Q: What does r2SCAN, against HSE06's band edges give for a Pt atom occupying a B lattice site (PtB) in B4C [Cm, no. 8]?
A: The donor CTL below the CB minimum is 2.66 eV, the acceptor level above the VBM is 1.76 eV and the deepest defect transition level, from the nearer of the VBM and CBM is 1.76 eV.

Q: What does r2SCAN give for the (001) surface of Dy2ThGa4 [Immm, no. 71]?
A: The E_ad (intact H2O, r2SCAN) is -0.89 eV.

Task: estimate the r2SCAN+rVV10 result for Zr9Co7In14 [Fm-3m, no. 225].
Answer: average volume per atom 19.3 Å^3/atom

Q: What does r2SCAN give for VSi [Cmcm, no. 63]?
A: The average volume per atom is 13.0 Å^3/atom.

Task: estimate the r2SCAN+U result for Nd4V5Si4O22 [P-1, no. 2] (remark: 4f moments left out; the magnetic order is undecided).
Answer: magnetic moment per atom 0.26 μ_B/atom

Q: What does r2SCAN with independent particles and HSE06's gap, at long wavelengths give for chalcopyrite BeSnAs2 (gap: HSE06, wavelength: 589, thickness: 500)?
A: The long-wavelength refractive index (IPA) is 3.29 and the static birefringence Δn (IPA) is 0.158.

Task: estimate the r2SCAN result for SrNi3Sb2 [C2/m, no. 12].
Answer: compression modulus 95 GPa

Q: What does HSE06 give for CdSn2As2 [R-3m]?
A: The computed VBM–CBM gap is 0.00 eV.

Task: estimate the HSE06 result for BaSn3S4 [Pm, no. 6].
Answer: computed VBM–CBM gap 1.27 eV

Task: estimate the r2SCAN result for SrYScTe4 [Pnma, no. 62].
Answer: formation energy -1.70 eV/atom

Task: estimate the r2SCAN result for the (210) surface of FeB-type HfSi.
Answer: E_ad (intact H2, r2SCAN) -0.37 eV

Q: What does r2SCAN give for Nd5AsS4 [I4/m, no. 87]?
A: The compression modulus is 88 GPa.

Q: What does r2SCAN+U give for Pb2MgTeO6 [C2/m]?
A: The average volume per atom is 12.8 Å^3/atom.
Experimentally, Pb2MgTeO6 (Fm-3m) has a volume of 12.72 Å³/atom (diffraction).

Q: What does the study of doping limits (r2SCAN, against HSE06's band edges) give for Sr3Al2O6 [I4/mmm]?
A: The n-type doping limit below the conduction band minimum is 0.621 eV and the p-type pinning energy relative to the VBM is 0.41 eV.

Q: What does r2SCAN+rVV10 give for Pt2Au3 [R-3m, no. 166]?
A: The ρ is 19.93 g/cm3, the decomposition energy (negative if stable) is 26 meV per atom, the cohesive energy (E_coh) is 4.65 eV/atom and the total DOS at the Fermi energy is 0.65 per eV per atom.

Task: estimate the r2SCAN result for Mg16Zr32CN16 [R3m, no. 160] (nonmagnetic calculation).
Answer: formation energy -0.97 eV/atom

Task: estimate the r2SCAN+rVV10 result for PbLa4Se3 [I4/mmm, no. 139].
Answer: formation energy -1.92 eV/atom

Task: estimate the r2SCAN+rVV10 result for the neutral Si vacancy (VSi) in Cu2BeSiTe4 [I-42m, no. 121].
Answer: total magnetic moment difference (cell with one vacancy minus perfect cell) 0.00 μB

Task: estimate the r2SCAN result for TcAl4 [Cm].
Answer: ρ 4.53 g/cm3, decomposition energy (negative if stable) -10 meV per atom, cohesive energy (E_coh) 4.53 eV/atom and total DOS at the Fermi energy 0.36 per eV per atom
When TcAl4 (phase not stated) is measured, the density is 4.723 g/cm³ (X-ray).

Q: What does HSE06 give for Sr2SiTe2Se2 [P21/m, no. 11]?
A: The computed VBM–CBM gap is 1.68 eV.

Task: estimate the r2SCAN result for the (210) surface of Nb3Bi [Pm-3n].
Answer: workfunction 4.02 eV

Q: What does r2SCAN give for Hf2Pt3Zn [P4mm, no. 99]?
A: The shear modulus G is 68 GPa and the modulus of elasticity is 182 GPa.

Task: estimate the AMSET (on r2SCAN's bands) result for Pb2Ti3O8 [C2/m] (wavelength: 365, thickness: 1000, diameter: 30, bias: 2, gap: HSE06, bands: semilocal).
Answer: electron mobility (μ_e) in the PD 13.1 cm² V⁻¹ s⁻¹ and hole mobility in the photodiode 41.4 cm² V⁻¹ s⁻¹

Q: What does r2SCAN+rVV10 give for BaDyCuTe3 [Cmcm, no. 63]?
A: The formation energy is -1.48 eV/atom.